When MnCo3 (space group #221) (cell parameters taken from IrCo3) is calculated with PBE (remark: without LO-TO splitting), the top optical phonon is 270 cm⁻¹.
We ran PET-OMat-S+D3(BJ) (machine-learned potential) on ordered AlSb0.75P0.25 (space group #215) (-1% equibiaxial strain in (001)) (remark: without LO-TO splitting) and found that its top optical phonon is 377 cm⁻¹.
When Fe2Co2Ni (space group I4mm) is calculated with MACE-MPA-0 (machine-learned potential) (remark: without LO-TO splitting), the top optical phonon is 216 cm⁻¹.
We ran PBE on cesium hexaiodostannate(IV) (Cs2SnI6) (space group #225) (+1% strain applied along the [111] axis) (remark: without LO-TO splitting) and found that its top optical phonon is 150 cm⁻¹.
When hexagonal close-packed elemental ruthenium (+2.25% equibiaxial strain in (0001)) is calculated with rev-vdW-DF2 (remark: without LO-TO splitting), the top optical phonon is 264 cm⁻¹.
We ran MACE-MPA-0 (machine-learned potential) on Ti6IrCu (space group Pm-3) (remark: without LO-TO splitting) and found that its top optical phonon is 269 cm⁻¹.
We ran PET-OMat-S (machine-learned potential) on GeInSbS4 (space group #119) (remark: without LO-TO splitting) and found that its top optical phonon is 224 cm⁻¹.
When GaTiTaO6 (space group #102) is calculated with PBE (remark: without LO-TO splitting), the top optical phonon is 808 cm⁻¹.
When B2 YRh (space group Pm-3m) (-1.5% uniaxial strain along [001]) is calculated with PBEsol (remark: without LO-TO splitting), the top optical phonon is 148 cm⁻¹.
When Y2ScInN4 (space group #8) (-2% equibiaxial strain in (001)) is calculated with PBEsol (remark: without LO-TO splitting), the top optical phonon is 601 cm⁻¹.
When Mg4HfSiO8 (space group #216) is calculated with MACE-MPA-0+D3(BJ) (machine-learned potential) (remark: without LO-TO splitting), the top optical phonon is 807 cm⁻¹.
When Sr2SnTiO6 (space group I4/m) is calculated with PBEsol (remark: without LO-TO splitting), the top optical phonon is 784 cm⁻¹.
We ran MACE-MPA-0+D3(BJ) (machine-learned potential) on ordered BaSe0.5S0.5 (space group #123) (+2.4% equibiaxial strain in (001)) (remark: without LO-TO splitting) and found that its top optical phonon is 159 cm⁻¹.
We ran MACE-MPA-0 (machine-learned potential) on ordered Sn0.5Ge0.5O2 (space group #65) (remark: without LO-TO splitting) and found that its top optical phonon is 733 cm⁻¹.
When K2NiZrO4 (space group #216) is calculated with MACE-MPA-0 (machine-learned potential) (remark: without LO-TO splitting), the top optical phonon is 909 cm⁻¹.
When Ge2ZrSiO6 (space group #123) is calculated with SevenNet-l3i5 (machine-learned potential) (remark: without LO-TO splitting), the top optical phonon is 892 cm⁻¹.
We ran optB88-vdW on 2H-tungsten(IV) selenide (+2% equibiaxial strain in (0001)) (remark: without LO-TO splitting) and found that its top optical phonon is 289 cm⁻¹. Measurements on unstrained WSe2 (P63/mmc) find a highest zone-centre phonon of 310 cm⁻¹ (resonant Raman scattering).
When ordered Hf0.75Zr0.25O2 (space group #111) (-1.2% equibiaxial strain in (001)) is calculated with PBEsol (remark: without LO-TO splitting), the top optical phonon is 739 cm⁻¹.
When ordered Ge0.75Si0.25 (space group #156) is calculated with LDA (remark: without LO-TO splitting), the top optical phonon is 400 cm⁻¹.
We ran PBE+D3(BJ) on AuGaSSe (space group #187) (remark: without LO-TO splitting) and found that its top optical phonon is 293 cm⁻¹.
We ran PBEsol on cubic rubidium hexabromostannate(IV) (remark: without LO-TO splitting) and found that its top optical phonon is 211 cm⁻¹.
When IrCoAl2 (space group #123) is calculated with MACE-MPA-0 (machine-learned potential) (remark: without LO-TO splitting), the top optical phonon is 388 cm⁻¹.
When Li2MgPb (space group #225) (cell parameters taken from Li2CdPb) is calculated with LDA (remark: without LO-TO splitting), the top optical phonon is 349 cm⁻¹.
When ordered Nb0.5Ta0.5Si (space group #38) is calculated with PET-OMAD-S (machine-learned potential) (remark: without LO-TO splitting), the top optical phonon is 415 cm⁻¹.